DFT results

1. TiPtSi (Pnma, #62), +2% (010) biaxial strain, out-of-plane dimension fixed: GGA-PBEsol lowest optical phonon at the zone centre (negative if imaginary) 71.73 cm⁻¹
2. MgBe2N2 (P-3m1): LDA lowest optical phonon at the zone centre (negative if imaginary) 336.8 cm⁻¹, mean electronic relative permittivity 4.548, long-wavelength refractive index (mean over directions) 2.133, birefringence (extraordinary less ordinary index) 0.070
3. ordered Mg0.5Zn0.5O (P3m1, #156), -1.5% (0001) biaxial strain: GGA-PBEsol lowest optical phonon at the zone centre (negative if imaginary) 124.5 cm⁻¹, mean electronic relative permittivity 3.775
4. α-rhombohedral B, +3.6% shear deformation between [1-100] and [0001]: GGA-PBEsol lowest optical phonon at the zone centre (negative if imaginary) 487.6 cm⁻¹, mean electronic relative permittivity 9.601, long-wavelength refractive index (mean over directions) 3.099 [observed: unstrained B (beta-rhombohedral, R-3m): electronic permittivity 8.4 (polycrystal, short-wavelength side of the 21 um absorption band); unstrained B (phase not stated): refractive index 3.4]
5. TiNb5W2C4 (Pm, #6): PET-MAD-S 1.6 (machine-learned potential) lowest optical phonon at the zone centre (negative if imaginary) 92.90 cm⁻¹
6. In3PAs2 (Imm2, #44): LDA lowest optical phonon at the zone centre (negative if imaginary) 52.56 cm⁻¹
7. ordered Ga0.5Al0.5N (R3m, #160): PBE+D3(BJ) lowest optical phonon at the zone centre (negative if imaginary) 180.5 cm⁻¹
8. wurtzite SiC, pressure 12 GPa, wurtzite (B4) input structure: GGA-PBEsol lowest optical phonon at the zone centre (negative if imaginary) 250.9 cm⁻¹, mean electronic relative permittivity 7.008 [observed: SiC (P63mc) at ambient pressure: electronic permittivity 6.51 (in the basal plane, long-wavelength limit of Cauchy fit to measured indices)]
9. alpha-MgCl2 (R-3m, #166), +2.4% (0001) biaxial strain, out-of-plane dimension fixed: PBE+D3(BJ) lowest optical phonon at the zone centre (negative if imaginary) 151.3 cm⁻¹
10. TiCo2Al (P4/mmm, #123), uniaxially strained by -0.8% along [001]: LDA lowest optical phonon at the zone centre (negative if imaginary) 202.1 cm⁻¹
11. GeYSbS4 (I-4m2, #119): SevenNet-l3i5 (machine-learned potential) lowest optical phonon at the zone centre (negative if imaginary) -189.0 cm⁻¹
12. ScInN2 (P4/mmm), +1% uniaxial strain along [110], other dimensions held: PET-MAD-S 1.6 (machine-learned potential) lowest optical phonon at the zone centre (negative if imaginary) 162.8 cm⁻¹
13. In2NP (P-4m2): MACE-MPA-0 (machine-learned potential) lowest optical phonon at the zone centre (negative if imaginary) 77.81 cm⁻¹
14. Sc2BGe2 (I4/mmm, #139): GGA-PBE lowest optical phonon at the zone centre (negative if imaginary) -111.0 cm⁻¹
15. BaSb2O6 (P-31m, #162), -3.6% (11-20) biaxial strain, out-of-plane dimension fixed: GGA-PBEsol lowest optical phonon at the zone centre (negative if imaginary) 104.8 cm⁻¹, mean electronic relative permittivity 3.519, long-wavelength refractive index (mean over directions) 1.876
16. ScMo2Cr (P2/m): GGA-PBE lowest optical phonon at the zone centre (negative if imaginary) 143.6 cm⁻¹
17. BaAl2ZrO6 (R32): SevenNet-0+D3(BJ) (machine-learned potential) lowest optical phonon at the zone centre (negative if imaginary) -230.7 cm⁻¹
18. ZrSi7C8 (Pm, #6): PET-OMAD-S+D3(BJ) (machine-learned potential) lowest optical phonon at the zone centre (negative if imaginary) 109.0 cm⁻¹
19. PtCu2 (P-3m1, #164): PET-OMat-S (machine-learned potential) lowest optical phonon at the zone centre (negative if imaginary) 80.47 cm⁻¹
20. hexagonal InN: GGA-PBEsol lowest optical phonon at the zone centre (negative if imaginary) 83.55 cm⁻¹
21. InAuP2 (P-4m2, #115): PET-OMat-S (machine-learned potential) lowest optical phonon at the zone centre (negative if imaginary) 69.55 cm⁻¹
22. PdP2 (C2/c), +1% biaxial strain in the (001) plane: LDA lowest optical phonon at the zone centre (negative if imaginary) 119.1 cm⁻¹
23. ordered MoSe1.5Te0.5 (P3m1, #156), uniaxially strained by -1.5% along [11-20]: PBE+D3(BJ) lowest optical phonon at the zone centre (negative if imaginary) 30.37 cm⁻¹
24. P2OSe2 (P4/nmm): LDA lowest optical phonon at the zone centre (negative if imaginary) -367.8 cm⁻¹